Simulation summary

FeB2O4 (space group I-4) was studied in DFT-HSE06, where its static dielectric constant equals 11.5.
cubic potassium copper oxide K$_3$CuO (space group Pm$\bar{3}$m, #221) was studied in DFT-r2SCAN, where its static dielectric constant equals 12.2.
orthorhombic calcium vanadium oxide Ca$_2$V$_2$O$_7$ (space group Ima2, #46) was studied in DFT-r2SCAN, where its static dielectric constant equals 32.6.
Within r2SCAN+rVV10, In3AsSe3 (space group Cm) is found to have a static dielectric constant of 13.3.
Within DFT-r2SCAN, triclinic Na$_2$Cr$_3$Hf$_4$Si$_3$O$_{24}$ (space group P1, #1) is found to have a static dielectric constant of 11.2.
Within DFT-HSE06, monoclinic SrLaZrTaO$_4$N$_2$ (space group Pc, #7) is found to have a static dielectric constant of 61.7.
orthorhombic Ba$_3$Ta$_2$O$_5$N$_2$ (space group Cmc2$_1$, #36) was studied in r2SCANh, where its static dielectric constant equals 35.4.
Within r2SCAN+rVV10, orthorhombic NdAsSe (space group Amm2, #38) is found to have a static dielectric constant of 19.9.
orthorhombic FeSO$_4$ (space group Pnma, #62) was studied in r2SCAN+U, with HSE06's ε∞, where its static dielectric constant equals 7.7. In experiments on FeSO4 (phase not stated), the static permittivity is 14.2 (288 K).
cubic gadolinium tungsten oxide Gd$_2$W$_3$O$_{12}$ (space group Ia$\bar{3}$d, #230) was studied in r2SCAN, with HSE06's ε∞, where its static dielectric constant equals 7.7.
Within HSEsol, cubic lithium bismuth sulfide LiBiS$_2$ (space group Fd$\bar{3}$m, #227) is found to have a static dielectric constant of 118.8.
Within DFT-r2SCAN, orthorhombic calcium magnesium tungsten nitride CaMg$_2$WN$_4$ (space group Pmn2$_1$, #31) is found to have a static dielectric constant of 9.4.
trigonal yttrium chromium tungsten oxide YCrWO$_6$ (space group P312, #149) was studied in r2SCAN, with HSE06's ε∞, where its static dielectric constant equals 22.3.
Within B3LYP, monoclinic titanium tin oxide Ti$_3$SnO$_8$ (space group C2/m, #12) is found to have a static dielectric constant of 15.3.
orthorhombic InGeSiP (space group Pmn2$_1$, #31) was studied in r2SCAN+rVV10, where its static dielectric constant equals 13.4.
SrMnO3 (space group Pm-3m) was studied in r2SCAN+U, with HSE06's ε∞, where its static dielectric constant equals 94.4. Experiment gives it a static permittivity of 110 (5 K, dielectric measurement at 1 MHz).
monoclinic Sr$_4$Be$_2$GeSi$_3$O$_{14}$ (space group Cm, #8) was studied in DFT-r2SCAN, where its static dielectric constant equals 7.7.
trigonal Na$_{12}$Sr$_2$Ca(CN$_2$)$_9$ (space group P$\bar{3}$m1, #164) was studied in DFT-r2SCAN, where its static dielectric constant equals 8.1.
Within DFT-r2SCAN, MgGa11Nb3O24 (space group Cm) is found to have a static dielectric constant of 17.3.
monoclinic Ba$_2$Y$_2$ZrTiN$_6$ (space group C2, #5) was studied in HSEsol, where its static dielectric constant equals 28.8.
Within DFT-r2SCAN, monoclinic MgAl$_3$GeN$_5$ (space group P2$_1$, #4) is found to have a static dielectric constant of 8.3.
Within r2SCAN+U, with HSE06's ε∞, MnTiGeO5 (space group P-1) is found to have a static dielectric constant of 67.8.
monoclinic strontium calcium oxide SrCa$_5$O$_6$ (space group C2/m, #12) was studied in PBE0, where its static dielectric constant equals 15.3.
monoclinic GdB$_3$O$_6$ (space group Cc, #9) was studied in r2SCAN, with HSE06's ε∞, where its static dielectric constant equals 5.5.